| Formula | Space group | Case | Theory | Remark | Cell volume per atom [Å³/atom] | experimental value |
|---|---|---|---|---|---|---|
| C8H8Br4 | P21/c | pressure: 1.5 GPa | PET-OMat-S+D3(BJ) (machine-learned potential) | - | 11.9 | C8H8Br4 (P21/c) at ambient pressure: volume 13.40 Å³/atom (173 K, diffraction) |
| BSe | Fmm2 | - | vdW-DF3-opt1 | - | 16.2 | - |
| Sc3Au2Al4 | C2/m | - | r2SCAN+SOC | - | 18.3 | - |
| TiSn2NbSe8 | P3m1 | - | HSE06+D3(BJ) | - | 22.5 | - |
| NbTiMoS6 | P3m1 | - | HSE06+D3(BJ) | - | 17.4 | - |
| Yb2AgAuIn4 | Amm2 | -3% [010] uniaxial strain | PBEsol | - | 22.6 | - |
| Rh7Ag | Fm-3m | ε_biax = -1.2% in the (001) plane | GFN1-xTB (tight binding) | - | 14.6 | - |
| MoCo5Pt6 | Immm | - | EAM (force field) | - | 13.3 | - |
| PbB2ZrO6 | R-3 | pressure: 8 GPa | r2SCAN | - | 11.6 | - |
| CaZrO3 | I4/mcm | - | rigid-ion Morse (force field) | - | 13.4 | CaZrO3 (Pm-3m): volume 12.99 Å³/atom (diffraction) |
| W3Au | Pm-3n | -1.6% [111] uniaxial strain | r2SCAN+SOC | - | 16.0 | - |
| bcc Cr | - | ε_biax = -1% in the (001) plane | MEAM (force field) | - | 11.8 | unstrained Cr (Im-3m): volume 11.99 Å³/atom (diffraction) |
| Y4CNS2 | P2/m | ε_biax = -0.8% in the (001) plane | PET-MAD-S 1.6 (machine-learned potential) | - | 18.2 | - |
| RuPt | P4/mmm | - | r2SCAN-L | - | 14.7 | - |
| VMnIrAu | Pmmm | - | r2SCAN+rVV10 | doubtful | 14.5 | - |
| ZnTe | F-43m | - | PBEsol | - | 27.9 | volume 28.08 Å³/atom (diffraction) |
| SrCaMgPAs | Cmc21 | ε_biax = +1.2% in the (100) plane | HSE06 | - | 26.4 | - |
| ZrAgSn | P-62m | - | LDA | - | 19.7 | - |
| TiSnTaS6 | R3 | ε_biax = +1.6% in the (0001) plane | HSE06+D3(BJ) | - | 20.4 | - |
| Sr2Zn3Al | P-6m2 | ε_biax = +2% in the (11-20) plane | r2SCAN | - | 26.3 | - |
| BaGa2PbO6 | R-3 | - | vdW-DF2 | - | 17.3 | - |
| CsTlNaYCl6 | F-43m | - | r2SCAN | - | 30.0 | - |
| LaZnAlGaSn | P4mm | - | PBEsol | - | 21.5 | - |
| Fe3PdNi12 | P4/mmm | - | r2SCAN+rVV10 | - | 10.9 | - |
| Gd2S3-type Y2O3 | Pnma | -1% uniaxial strain along [010] | PBEsol | - | 12.5 | unstrained Y2O3 (Ia-3): volume 15.07 Å³/atom (298 K, diffraction) |
| CdGa4Se7 | C2/c | - | PBEsol | - | 26.1 | - |
| C26H8Br2F14N2O4 | P-1 | - | LDA | - | 10.5 | volume 11.57 Å³/atom (100 K, diffraction) |
| La2SbSe | Fd-3m | ε_biax = -1.2% in the (001) plane | r2SCAN | - | 31.1 | - |
| Ir5Au | Cmmm | - | PBEsol | - | 14.6 | - |
| CdSnO3 | R-3c | ε_biax = -1% in the (0001) plane | r2SCAN | - | 12.3 | - |
| X2-Sc2SiO5 | C2/c | -0.75% biaxial strain in the (001) plane | r2SCAN | - | 11.7 | - |
| CrRh2In | I4/mmm | - | LDA | - | 14.3 | - |